Calculated properties

* manganese nitrate in Pa-3, #205: r2SCAN+U computed direct gap E_g^dir 3.13 eV
* ZrK4Te4 in P42/nmc, #137: hybrid DFT (HSE06) computed direct gap E_g^dir 2.93 eV
* SrAg2MnV2O8 in C2/c: hybrid DFT (HSE06) computed direct gap E_g^dir 3.32 eV, theoretical density 5.08 g/cm3
* farringtonite magnesium phosphate: hybrid DFT (HSE06) computed direct gap E_g^dir 7.16 eV
* Sr2Bi2Se5 in P-3m1: hybrid DFT (HSE06) computed direct gap E_g^dir 1.24 eV, computed E_g^SOC 0.59 eV
* SbTeSe in C2/m: hybrid DFT (HSE06) computed direct gap E_g^dir 0.72 eV
* Ti3La4O12 in R-3, #148: hybrid DFT (HSE06) computed direct gap E_g^dir 4.65 eV, theoretical density 6.37 g/cm3, energy relative to the most stable decomposition products 28 meV per atom [measured: band gap 3.95 eV (powder, diffuse reflectance onset)]
* copper zinc silicon selenide in I-4, #82: r2SCAN+rVV10 computed direct gap E_g^dir 1.15 eV [measured: Cu2ZnSiSe4 (wurtz-stannite, Pmn21): smallest direct gap 2.35 eV (300 K)]
* GaZnPS in R3m, #160: hybrid DFT (HSE06) computed direct gap E_g^dir 2.85 eV, computed E_g^SOC 2.75 eV
* Gd3YO6 in R-3: hybrid DFT (HSE06) computed direct gap E_g^dir 5.52 eV, computed E_g^SOC 5.51 eV
* zinc-blende magnesium sulfide: hybrid DFT (HSE06) computed direct gap E_g^dir 4.57 eV
* Cd2Ge2As3P in C2: hybrid DFT (HSE06) computed direct gap E_g^dir 0.73 eV, theoretical density 5.29 g/cm3, energy relative to the most stable decomposition products 3 meV per atom
* Ca3P4 in Fdd2, #43: hybrid DFT (HSE06) computed direct gap E_g^dir 1.71 eV
* spinel cadmium chromium selenide: DFT (r2SCAN) computed direct gap E_g^dir 1.08 eV, computed E_g^SOC 0.74 eV [measured: optical gap 1.3 eV (spinel, 298 K), band gap 1.3 eV (300 K)]
* Ba3GaB3O9 in R-3, #148: hybrid DFT (HSE06) computed direct gap E_g^dir 6.04 eV, computed E_g^SOC 5.87 eV
* antifluorite magnesium germanide in Fm-3m, #225: r2SCAN0 computed direct gap E_g^dir 2.69 eV, theoretical density 3.15 g/cm3, energy relative to the most stable decomposition products -109 meV per atom [measured: smallest direct gap 1.64 eV, density 3.08 g/cm³ (antifluorite)]
* Zn4Se3S in R3m: hybrid DFT (HSE06) computed direct gap E_g^dir 2.48 eV
* Ca2O2F2 in P-3m1, #164: hybrid DFT (HSE06) computed direct gap E_g^dir 5.56 eV
* Sr7ZrB6O18 in R-3, #148: hybrid DFT (HSE06) computed direct gap E_g^dir 5.89 eV
* ordered AgIn0.5Ga0.5TeSe in C2, #5: hybrid DFT (HSE06) computed direct gap E_g^dir 1.12 eV
* NbNaS6 in Cc, #9: hybrid DFT (HSE06) computed direct gap E_g^dir 2.58 eV
* vanadium dioxide(M1): r2SCAN+U computed direct gap E_g^dir 0.62 eV
* BaMgPF in P4/nmm: hybrid DFT (HSE06) computed direct gap E_g^dir 2.46 eV
* Ca2Si5N8 in Cc, #9: hybrid DFT (HSE06) computed direct gap E_g^dir 4.90 eV
* α-cesium fluorosulfite in Pnma, #62: hybrid DFT (HSE06) computed direct gap E_g^dir 6.20 eV
* TiLi2N2 in P-3m1, #164: hybrid DFT (HSE06) computed direct gap E_g^dir 2.60 eV
* GdLiCl4 in I41/a, #88: hybrid DFT (HSE06) computed direct gap E_g^dir 5.82 eV
* SrBiO3 in P21/c: hybrid DFT (HSE06) computed direct gap E_g^dir 2.02 eV
* ordered Ba0.5Sr0.5O in R-3m, #166: hybrid DFT (HSE06) computed direct gap E_g^dir 4.00 eV, computed E_g^SOC 3.94 eV
* 4H-ZnS in P63mc: hybrid DFT (HSE06) computed direct gap E_g^dir 3.41 eV [measured: band gap 3.85 eV (4H)]
* orthorhombic silicon disulfide: hybrid DFT (HSE06) computed direct gap E_g^dir 4.21 eV
* K2NaAlP2 in Ibam: hybrid DFT (HSE06) computed direct gap E_g^dir 2.64 eV